* antiperovskite Sr₃GeO in Pnma, (001) biaxial strain, ε = +0.75%: CHGNet 0.3.0+D3(BJ) (machine-learned potential) cell volume per atom 25.7 Å3/atom; vs measured: unstrained Sr3GeO (Pnma): volume 25.73 Å³/atom (diffraction)
* rhombohedral CdSiCl₆ in R3̄: PBEsol conduction-band effective mass 0.45 m0
* C12H16CdN2S8 in C2/m, +0.8% biaxial strain in the (010) plane: r2SCAN+D3(BJ) largest N–ligand distance in the first coordination shell 1.341 Å, (010) out-of-plane strain -1.035 %
* Fe4PtPd in F-43m, -1% uniaxial strain along [001]: r2SCAN+rVV10 cell volume per atom 12.9 Å3/atom
* monoclinic Sr₂Cu₂HfSe₅ in C2/m: r2SCAN a 13.55 Å, unit-cell parameter b 4.031 Å, c-axis lattice parameter 9.567 Å, ρ 6.206 g/cm3, average distance from each atom to its closest neighbor 2.569 Å, conventional-cell β 116.2 degrees
* tetragonal Mg₂Hf₂Ti in I4/mmm: AM05 computed E_gap 0.00 eV
* tetragonal MgMnRu₄Ga₂ in P4/mmm, under an applied pressure of 7.5 GPa: GAM computed E_gap 0.00 eV
* rhombohedral MgPb₃S₂Se₂ in R3̄m: r2SCAN cell volume per atom 25.7 Å3/atom
* tetragonal NiZrGeAs in P4/nmm, under an applied pressure of 8 GPa: vdW-DF-C09 magnetic moment per atom 0.05 μ_B/atom
* monoclinic Mg₄SSe₂Te in C2: BLYP median energy of optical transitions 5.735 eV, total energy with respect to the I4̄2m-ordered phase 5.205 meV/atom
* θ-Al₂O₃, uniaxial [100] strain of +2.4%: BEEF-vdW cell volume per atom 9.8 Å3/atom; vs measured: unstrained Al2O3 (C2/m): volume 9.37 Å³/atom (diffraction)
* orthorhombic NiAgCuAl in Pmmm: WC electronic density of states near the Fermi level (within about 0.2 eV) 0.427 states/eV per atom, mean Fermi velocity ⟨v_F⟩ 5.858 10⁵ m/s
* tetragonal Ag₄CoAl₅ in P4/mmm: PBEsol formation enthalpy -0.16 eV/atom
* tetragonal Hf₂Mn in I4/mmm: HSEsol+SOC cell volume per atom 17.5 Å3/atom
* Sr2S3 in P-1: r2SCAN conduction-band effective mass 0.45 m0
* orthorhombic CrB, under +3% shear between [001] and [100]: r2SCAN electronic density of states near the Fermi level (within about 0.2 eV) 0.604 states/eV per atom, mean Fermi velocity ⟨v_F⟩ 3.610 10⁵ m/s, total energy per atom referenced to zero strain 6.887 meV/atom, τ 8.958 GPa